Benchmark for TeO2 (Pbca)

Density: calculated: HSE06+D3 6.17 g/cm³ | experiment: 5.9 g/cm³ (tellurite); 5.7514 g/cm³ (tellurite, 298 K, X-ray diffraction); 5.91 g/cm³ (orthorhombic, 273 K)
Formation energy: calculated: HSE06+D3 -0.92 eV/atom | experiment: -77.1 kcal/mol, or -1.11 eV/atom (formation enthalpy, tellurite)
Band gap: calculated: HSE06+D3 3.42 eV | experiment: 3.7 eV (optical gap, optical absorption)
Volume: calculated: HSE06+D3 14.32 Å³/atom | experiment: 15.36 Å³/atom (diffraction)